Calculated properties

PtSeTe in #156 by rSCAN (remark: doubtful: it includes the strain energy of another functional's geometry) -> ΔHf -0.4 eV/atom
Pb₂GaSbO₆ in #123 by DFT (PBEsol) -> electron effective mass 0.22 m_e
ordered W₀.₅Mo₀.₅Ru₃ in #187, +2% biaxial strain in (0001), no Poisson relaxation by DFT (PBEsol) -> mean nearest-neighbor separation 2.687 Å, shortest Ru–neighbor distance in the first coordination shell 2.685 Å, longest Ru–X distance (X = first-shell neighbor) 2.783 Å
TiIn₂ in #139 by r2SCAN meta-GGA (remark: doubtful) -> mean density of states in a window of roughly ±0.2 eV centred on EF 0.410 states/eV per atom
WRu₃ in #166 by r2SCAN meta-GGA -> mean density of states in a window of roughly ±0.2 eV centred on EF 1.417 states/eV per atom, average electron speed at the Fermi level 3.300 10⁵ m/s
rock-salt NbC in Fm-3m by DFT (PBEsol) -> atomic volume 11 A^3/atom [experimental value: volume 11.16 Å³/atom (diffraction)]
Mn3PtO in P-4m2, +1.6% uniaxial strain along [110] by MACE-MPA-0 (machine-learned potential) (remark: doubtful) -> atomic volume 15 A^3/atom
HfMoVC₂ in #160 by SCAN (remark: doubtful: it includes the strain energy of another functional's geometry) -> ΔHf -0.5 eV/atom
ordered Ge₀.₇₅Si₀.₂₅O₂ in #10, +2% (100) biaxial strain by HSE06@PBE -> computed band gap 3.9 eV
NiClI, 2D sheet by LDA+U (remark: doubtful) -> E_vac − E_CBM 4.5 eV
ordered ZnSe₀.₅Te₀.₅ in #156, shear strain of +1.5% between the [11-20] and [1-100] directions by Stillinger-Weber (force field) -> E(ε) − E(0) 0.629 meV/atom, shear stress 0.506 GPa
ordered Mg₀.₂₅Zn₀.₇₅S₀.₅Se₀.₅ in #156, under uniaxial strain of +2% in the [1-100] direction by DFT (PBEsol) -> direction-averaged hole mass mh (harmonic mean) 0.408 m_e, E(ε) − E(0) 1.866 meV/atom, σ (uniaxial, tension positive) 1.458 GPa
Ni₂Cu₃Al₃ in #187, lattice parameters set to Pt₂Cu₃Al₃ values by DFT (PBE) -> mean nearest-neighbor separation 2.492 Å, mean Ni-site bond distance (CN = 11) 2.655 Å
SnGe in Pmma, +0.8% uniaxial strain along [100] by DFT (PBE) -> computed band gap 0.0 eV
Al₅GaAs₄Sb₂ in #1, -2% (100) biaxial strain by PBE0@PBE -> computed direct gap Eg,dir 2.143 eV
ordered W₀.₅Mo₁.₅AgPt in #25 by DFT (PBE) (remark: doubtful: it includes the strain energy of another functional's geometry) -> ΔHf 0.2 eV/atom
Ba₃MnNiO₆ in #15 by PBE+U -> atomic volume 15 A^3/atom
ordered Hg₀.₅Zn₀.₅Te in #160 by DFT (PBE) -> atomic volume 34 A^3/atom
RuNi₂Si₆ in #139 by DFT (PBE) -> mean density of states in a window of roughly ±0.2 eV centred on EF 0.305 states/eV per atom
Au3Cu3Sn2 in Pmm2 by DFT (PBEsol) -> mass density 12.77 g cm⁻³, mean nearest-neighbor separation 2.705 Å, unit-cell parameter a 4.240 Å, b-axis length 5.913 Å, lattice parameter c 5.283 Å, mean Au-site bond distance (CN = 12) 2.880 Å
ordered PbS₀.₂₅Se₀.₂₅Te₀.₅ in #25, +0.8% (010) biaxial strain by r2SCAN meta-GGA (remark: doubtful) -> electron effective mass 0.16 m_e
Si₅CGe₄ in #119, -1% (001) biaxial strain by GFN1-xTB (tight binding) -> computed direct gap Eg,dir 0.171 eV
BaCdAs₂O₇ in #2, +3% (001) biaxial strain by HSE06@PBE -> computed direct gap Eg,dir 4.334 eV
cubic barium zirconium oxide in #221, -0.75% (001) biaxial strain by CHGNet 0.3.0 (machine-learned potential) -> E(ε) − E(0) 1.800 meV/atom, mean in-plane stress (negative in compression) -2.434 GPa
Sn2SSe in R-3m by DFT (PBE) -> B0 51 GPa
TaS₂ (tantalum disulphide), 2D sheet, under an in-plane biaxial strain of +4% by PW91 -> mean density of states in a window of roughly ±0.2 eV centred on EF 0.642 states/eV per atom
NaWOH3 in P-1 by DFT (PBE) -> mean density of states in a window of roughly ±0.4 eV centred on EF 0.265 states/eV per atom
rutile-type cobaltous fluoride, -3.6% biaxial strain in (001), no Poisson relaxation by r2SCAN meta-GGA -> computed band gap 1.6 eV
CaPbTe₂ in #123, +1.6% (001) biaxial strain by optB88-vdW -> direction-averaged hole mass mh (harmonic mean) 0.187 m_e, E(ε) − E(0) 5.358 meV/atom, mean in-plane stress (negative in compression) 1.491 GPa
CsSrCl₃ (cesium strontium chloride) in #1, shear strain of +1.5% between the [100] and [010] directions by HSE06@PBE -> computed band gap 6.3 eV
K2PtH4 in I4/mmm, -1.6% uniaxial strain along [100] by DFT (PBEsol) -> atomic volume 18 A^3/atom
TiMo₂ReTe₈ in #187 by DFT-LDA -> mean density of states in a window of roughly ±0.4 eV centred on EF 0.442 states/eV per atom